rVV10 gives SiGe in P63/mmc an average DOS within approximately ±0.2 eV of the Fermi level of 0.370 states/eV per atom. PBEsol predicts that CdHgSnSe4 in I-4, no. 82 has a heat of formation of -0.35 eV/atom. LDA gives TiVO4 in Cmmm, no. 65 (+1.2% biaxial strain in the (100) plane) a magnetic moment per atom of 0.17 μB per atom. SevenNet-0 (machine-learned potential) gives HfNbSi2O8 in I-4, no. 82 an elastic stiffness c44 of 78.10 GPa. Experimentally, LaMnO3 (Pnma) has a formation enthalpy of -1425 kJ/mol (298.15 K, experimental standard enthalpy). PBE+U predicts that orthorhombic perovskite LaMnO3 has a heat of formation of -3.02 eV/atom. PET-MAD-S 1.6+D3(BJ) (machine-learned potential) predicts that HfSi2O6 in C222, no. 21 (+3.6% shear strain between [100] and [001]) has an E_strained − E_unstrained of 0.181 meV/atom and a shear stress of 0.277 GPa. PBEsol gives a 2D form of ordered W0.5Mo0.5Te2 (-1% uniaxial strain along a shortest lattice vector) a resulting in-plane strain in the transverse direction of 0.380 %. PBE predicts that Cd2PCl in R-3m, no. 166 has an average DOS within approximately ±0.2 eV of the Fermi level of 0.177 states/eV per atom and a Fermi velocity averaged over the Fermi surface of 4.876 10⁵ m/s. PBE gives InBAsSb in P3m1 a lowest zone-centre optic mode frequency (negative when imaginary) of 44.10 cm⁻¹. PBEsol gives ordered Sn0.75Ge0.25O2 in Immm, no. 71 a harmonic average of the effective mass of holes over crystal directions of 1.371 m₀. BLYP gives Sc2PI3 in P4/mmm, no. 123 an elastic stiffness c33 of 112.5 GPa, an elastic stiffness c44 of 15.49 GPa, a ν_H of 0.256, a longitudinal wave speed c_L in a polycrystal of 4.158 km s⁻¹, a polycrystalline transverse sound velocity of 2.381 km s⁻¹ and a Debye temperature (elastic) of 248.2 K. r2SCAN predicts that Pt2V2O7 in Fd-3m, no. 227 has a largest atomic spin magnetic moment of 1.910 μ_B.